Calculated properties

At the HSE06 level, Ag3AuIn8 in I4122 shows a calculated band gap of 0.00 eV.

According to PBEsol, CaLa₂O₆Rh in R3̄ (-1.5% (0001) biaxial strain) has a near-E_F spin polarization of -83.75 %, a max. atomic spin moment m_s of 0.539 μ_B, a strain energy per atom of 4.797 meV per atom and a mean biaxial stress (tension positive) of -3.878 GPa.

According to HSE06, Cu₅Mn₃ in P2/m has a magnetization M of 0.00 μB per atom.

At the rev-vdW-DF2 level, Ge2Si3C7 in Amm2 (at 2 GPa) shows a V/N of 12.7 Å^3/atom.

According to TM, AuPt₃Y₂ in P4mm has a V/N of 19.2 Å^3/atom.

At the PBEsol level, potassium tetrachloroplumbate(II) in C2/m (at the lattice parameters of Rb₂PbCl₄) shows a Hill shear modulus of 5.54 GPa, a Young's modulus (Voigt–Reuss–Hill average) of 13.10 GPa, a Poisson's ratio from the Hill-averaged bulk and shear moduli of 0.181, a longitudinal acoustic velocity (polycrystalline average) of 2.112 km/s and an aggregate shear-wave velocity V_S of 1.317 km/s.

At the HSE06 level, Au₄Bi₄Ca in I4/m shows a formation energy per atom of -0.23 eV atom⁻¹.

At the r²SCAN level, PdNi3GeSi3 in R3 (+2% uniaxial strain along [11-20], other dimensions held) shows a DOS within ~0.2 eV of E_F of 0.342 states/eV per atom, a strain energy per atom of 3.344 meV per atom and a uniaxial tensile stress (negative in compression) of 4.213 GPa.

At the r²SCAN+D3(BJ) level, rutile VO2 in P42/mnm (+3% shear strain between [001] and [100]) shows a DOS within ~0.2 eV of E_F of 0.453 states/eV per atom, a near-E_F spin polarization of 100 %, a max. atomic spin moment m_s of 0.950 μ_B, a strain energy per atom of 3.648 meV per atom and a shear stress σ_s of 4.004 GPa.

At the PBEsol level, RhNi4 in I4/mmm shows a longitudinal acoustic velocity (polycrystalline average) of 6.127 km/s, an aggregate shear-wave velocity V_S of 3.300 km/s and an elastic Debye temperature θ_D of 491.1 K.

According to HSE12, Ca2LaPt2PdGa3 in Amm2 (at 6 GPa) has a V/N of 19.4 Å^3/atom.

At the r²SCAN+SOC level, Pb2ZrO2Se2 in I4/mmm (+2% uniaxial strain along [110]) shows a V/N of 20.7 Å^3/atom.

At the r²SCAN level, In2Si2O7 in C2/m (at 3 GPa) shows a V/N of 11.8 Å^3/atom. When In2Si2O7 (C2/m) at ambient pressure is measured, the volume is 11.89 Å³/atom (300 K, diffraction).

At the HSE06 level, I₄Na₂Pb in Imma shows an electron effective mass m* of 0.21 m₀.

According to r²SCAN, NiPtRu₂Si₂ in P4/mmm has a second-order elastic constant C33 of 379.7 GPa, a second-order elastic constant C44 of 109.0 GPa, a Poisson's ratio from the Hill-averaged bulk and shear moduli of 0.316, a longitudinal acoustic velocity (polycrystalline average) of 5.810 km/s, an aggregate shear-wave velocity V_S of 3.013 km/s and an elastic Debye temperature θ_D of 430.3 K.

According to PET-MAD-S 1.6 (machine-learned potential), Au₂InSb in P4/mmm (-0.5% uniaxial strain parallel to [100]) has a strain energy per atom of -0.068 meV per atom and a uniaxial tensile stress (negative in compression) of 0.162 GPa.

According to PBEsol+U+SOC, neptunium tribromide in P6₃/m (+0.8% (0001) biaxial strain) has a magnetization M of 0.91 μB per atom.

At the mBJ level, O₁₂PbSnSr₈ in R3̄ shows a median energy of optical transitions of 9.565 eV.

At the PET-OMat-S (machine-learned potential) level, La₂MgNbO₆ in R3̄ shows a V/N of 13.0 Å^3/atom.

At the r²SCAN level, As₄CaLi₂Zr in P4mm (+1.5% (110) biaxial strain) shows a cell length a of 3.810 Å, a length of lattice vector c of 10.75 Å, a theoretical density of 4.737 g cm⁻³, a ⟨d_NN⟩ of 2.687 Å, a min. Ca–1NN distance of 2.994 Å and a longest Ca–neighbour distance in the first coordination sphere of 3.221 Å.

According to optB88-vdW, AuSn₂Sr in Cmcm (remark: doubtful: it includes the strain energy of another functional's geometry) has a formation energy per atom of -0.59 eV atom⁻¹.

According to HSE06, CoIn₃Pd₄ in P2/m (+1.6% (001) biaxial strain) has a magnetization M of 0.00 μB per atom.

According to HSE12s, Al₄Co₅Mo₂Ni in I4/mmm has a calculated band gap of 0.00 eV.

According to WC, C₆Si₅Sn in R3 (-3% uniaxial strain parallel to [0001]) has an electron effective mass m* of 0.34 m₀.

According to CHGNet 0.3.0 (machine-learned potential), Ag₄Au₂NiPt in Pm (-3% (001) biaxial strain) has a strain energy per atom of 17.55 meV per atom and a mean biaxial stress (tension positive) of -6.058 GPa.

At the HSE06 level, ordered Sr₁.₅Ca₁.₅Ge₅ in C2 shows a V/N of 24.4 Å^3/atom.

At the PET-OMat-S (machine-learned potential) level, TaMoIr2Co4 in Cmmm (-1.5% uniaxial strain along [001]) shows a strain energy per atom of 2.314 meV per atom and a uniaxial tensile stress (negative in compression) of -3.826 GPa.

At the PBEsol level, chromium diarsenide in Pa3̄ shows a V/N of 17.9 Å^3/atom.

According to MS-B86bl, O₇Si₂Ti₂ in C2/m (+2.25% uniaxial strain parallel to [010]) has a magnetization M of 0.18 μB per atom.

At the r²SCAN level, HgKSbSr in P4̄3m shows a second-order elastic constant C44 of 16.90 GPa, a Poisson's ratio from the Hill-averaged bulk and shear moduli of 0.209, a longitudinal acoustic velocity (polycrystalline average) of 2.909 km/s, an aggregate shear-wave velocity V_S of 1.764 km/s and an elastic Debye temperature θ_D of 179.2 K.

According to r²SCAN, Lu₃Ru₄Zr in C2/m has a calculated band gap of 0.00 eV.

According to r²SCAN+D3(BJ), C₂N₂Se₃ in Pnma has a Hill shear modulus of 6.46 GPa, a Young's modulus (Voigt–Reuss–Hill average) of 16.50 GPa and a Poisson's ratio from the Hill-averaged bulk and shear moduli of 0.276.